Simulation summary

crystal, symmetry, system, theory, remark, result, expt.
tetragonal Cu2ZnO4, "I41/amd, no. 141", -, LDA, -, formation energy per atom -1.0 eV atom⁻¹, -
MgZnSe2, P3m1, -, PBEsol+U, -, elastic constant C13 36.59 GPa; elastic constant C33 95.13 GPa; elastic constant C44 15.43 GPa; Poisson's ratio (Hill) 0.344; longitudinal wave velocity of the polycrystalline aggregate 4.346 km s⁻¹; v_t (polycrystal) 2.121 km s⁻¹, -
orthorhombic InAl3P2As2, "Pmm2, no. 25", +1.5% biaxial strain in the (010) plane, PBE, -, computed band gap 1.3 eV, -
hexagonal Nb5N6, "P63/mcm, no. 193", +2% biaxial strain in the (11-20) plane, r2SCAN, -, cell volume per atom 11 A^3/atom, unstrained Nb5N6 (P63/mcm): volume = 11.02 Å³/atom (diffraction)
Mo2S3Se, -, "freestanding sheet, +0.75% uniaxial strain along a shortest lattice vector", SCAN, -, "computed direct gap E_g,dir 1.645 eV", -
Bi3SbSe2Te4, -, "freestanding sheet, +1.5% biaxial strain in its plane", PBEsol, doubtful, electron affinity (EA) 5.0 eV, -
tetragonal CaPd2As2, "I4/mmm, no. 139", -4.5% biaxial strain in the (001) plane, PBEsol, -, electronic density of states near the Fermi level (within about 0.2 eV) 0.464 states/eV per atom; direction-averaged in-plane stress σ_ip (positive for tension) -5.266 GPa, -
trigonal TaTi2C2Si, "P3m1, no. 156", -, r2SCAN, -, formation energy per atom -0.9 eV atom⁻¹, -
monoclinic YSc2InN4, "P2/m, no. 10", -, PET-MAD-S 1.6+D3(BJ) (machine-learned potential), -, VRH shear modulus G 125.5 GPa; Young's modulus (Voigt–Reuss–Hill average) 305.5 GPa; Poisson's ratio (Hill) 0.217; longitudinal wave velocity of the polycrystalline aggregate 7.688 km s⁻¹; v_t (polycrystal) 4.623 km s⁻¹; θ_D from the mean sound velocity 658.5 K, -
LiCdAuSn, F-43m, -, r2SCAN+rVV10, doubtful: it includes the strain energy of another functional's geometry, formation energy per atom -0.3 eV atom⁻¹, -
CsRbZrCl6, F-43m, -, PET-OMAD-S (machine-learned potential), -, cell volume per atom 30 A^3/atom, -
rhombohedral NbMn, "R-3m, no. 166", +3% shear strain between [1-100] and [0001], PBE, -, computed band gap 0.0 eV, -
rhombohedral Rb2LiFeF6, "R-3m, no. 166", -, PBE+U, -, net magnetic moment μ 0.5 Bohr magnetons per atom, -
tetragonal Ta3W2Cr3N4, "P4mm, no. 99", +2.4% biaxial strain in the (001) plane, PBE, -, strain along the (001) plane normal -1.447 %, -
tetragonal Hf3NbO8, "P-4m2, no. 115", -, LDA, doubtful, electronic density of states near the Fermi level (within about 0.4 eV) 0.260 states/eV per atom, -
hexagonal YNbSe2Te2, "P-6m2, no. 187", -, PBE+D3(BJ), -, electronic density of states near the Fermi level (within about 0.2 eV) 0.840 states/eV per atom, -
W3S5Se, Cm, +1% biaxial strain in the (001) plane, PBE+D3(BJ), doubtful, "mean clamped-ion dielectric constant 12.18; n_avg (long-wavelength limit, mean over directions) 3.489", -
tetragonal CsLiSnN2, "P-4m2, no. 115", +0.5% biaxial strain in the (001) plane, GW (G₀W₀@PBE), -, computed band gap 1.1 eV, -
cubic Y3Ni6Si2, "Im-3m, no. 229", "+2.4% uniaxial strain along [111], other dimensions held", PBE, doubtful, uniaxial stress σ (positive in tension) 4.815 GPa, -
In5P4As, Imm2, -, PBE0@PBE, -, computed band gap 1.4 eV, -
rhombohedral GaS, "R3m, no. 160", -, PET-MAD-S 1.6 (machine-learned potential), doubtful: it includes the strain energy of another functional's geometry, formation energy per atom -0.8 eV atom⁻¹, "GaS (P63/mmc): formation enthalpy = -210 kJ/mol (298 K, thermochemical tables)"
monoclinic Sn2Si3, "Cm, no. 8", +1% biaxial strain in the (001) plane, SevenNet-0 (machine-learned potential), -, minimum optical phonon frequency ω_min at the Γ point (imaginary modes negative) 48.39 cm⁻¹, -
Hg2CrGe2, Imm2, -, PBEsol, -, electronic density of states near the Fermi level (within about 0.2 eV) 0.357 states/eV per atom; degree of spin polarisation around E_F 21.88 %; maximum local spin moment 3.384 Bohr magnetons, -
triclinic WMoTeSe3, "P1, no. 1", "+2% uniaxial strain along [001], other dimensions held", rVV10, doubtful: it relaxed to a cell whose proportions differ from the given one's by over 8%, electron effective mass m* 0.72 m0, -